{"compound": "cubic FrAt", "space_group": "No. 221", "method": "r²SCAN", "V/N [Å³/atom]": 55}
{"compound": "tetragonal Ti3Nb2", "space_group": "No. 139", "system": "(001) face, 7.3 Å thick", "method": "PBEsol", "E_vac − EF [eV]": 3.4}
{"compound": "chalcopyrite CuAlS2", "system": "Ge at the S position, 1 out of 16", "method": "r²SCAN", "unit-cell edge length a [Å]": 5.298, "lattice constant c [Å]": 10.60, "⟨d⟩ from the doped site to its 4 NNs [Å]": 2.404, "lattice volume change on a per-atom basis [%]": 1.306}
{"compound": "HfWS4", "space_group": "P21", "system": "(100) surface, 11.3 Å film", "method": "HSE06", "ionisation energy [eV]": 5.1}
{"compound": "rhombohedral Zn2BiSbO6", "space_group": "No. 148", "system": "N at the O position, 1 out of 18", "method": "LDA", "remark": "doubtful", "cell spin magnetic moment [μ_B]": 0.362, "largest single-site spin moment (m_max) [μ_B]": 0.102}
{"compound": "LaIr2Zn2B", "space_group": "P4/mmm", "system": "neutral La vacancy, 24-atom cell", "method": "HSE06", "density of states N(E) averaged over approximately EF ± 0.4 eV [states/eV per atom]": 0.310}
{"compound": "cubic Ti3Cu2O", "space_group": "No. 213", "system": "(001) face, 6.6 Å thick", "method": "BEEF-vdW", "remark": "doubtful: it includes the strain energy of another functional's geometry", "γ_surf [J m⁻²]": 2.0}
{"compound": "CoPtCu2", "space_group": "I4/mmm", "system": "(100) surface, 7.3 Å film", "method": "MS-B86bl", "density of states N(E) averaged over approximately EF ± 0.2 eV [states/eV per atom]": 0.555, "spin polarization near the Fermi level [%]": -33.44, "largest single-site spin moment (m_max) [μ_B]": 2.043}
{"compound": "trigonal MgTa3Fe8", "space_group": "No. 156", "method": "TASK", "density of states N(E) averaged over approximately EF ± 0.4 eV [states/eV per atom]": 0.573, "spin polarization near the Fermi level [%]": 2.65, "largest single-site spin moment (m_max) [μ_B]": 2.498}
{"compound": "monoclinic InSb3S6", "space_group": "No. 11", "system": "freestanding sheet, 1-layer", "method": "MS0", "remark": "doubtful: it includes the strain energy of another functional's geometry", "formation energy from the elements [eV per atom]": -0.2}
{"compound": "cubic Ag2MoO4", "space_group": "No. 227", "method": "HSE06", "V/N [Å³/atom]": 15, "expt.": "volume 14.45 Å³/atom (298 K, diffraction)"}
{"compound": "orthorhombic Cs2IrOCl5", "space_group": "No. 63", "method": "HSE06", "computed maximum gap around the Fermi energy [eV]": 2.757, "computed ε(lowest unoccupied) − ε(highest occupied) [eV]": 2.757, "largest single-site spin moment (m_max) [μ_B]": 0.872}
{"compound": "HgZn3Te4", "space_group": "Cm", "system": "(010) surface, 6.5 Å film", "method": "HSE06", "computed lowest direct bandgap [eV]": 2.165}
{"compound": "tetragonal MgNbPt2", "space_group": "No. 123", "system": "(110) face, 4.0 Å thick", "method": "r2SCAN+SOC", "E_vac − EF [eV]": 4.3}
{"compound": "hexagonal TaNb2VN4", "space_group": "No. 187", "system": "W at the vanadium position, 1 out of 4", "method": "LDA", "remark": "doubtful: it includes the strain energy of another functional's geometry", "substitution energy [eV]": 1.1}
{"compound": "tetragonal Mn2Zr2CGe2", "space_group": "No. 139", "system": "(100) face, 5.7 Å thick", "method": "HSE06", "remark": "doubtful: it includes the strain energy of another functional's geometry", "γ_surf [J m⁻²]": 1.8}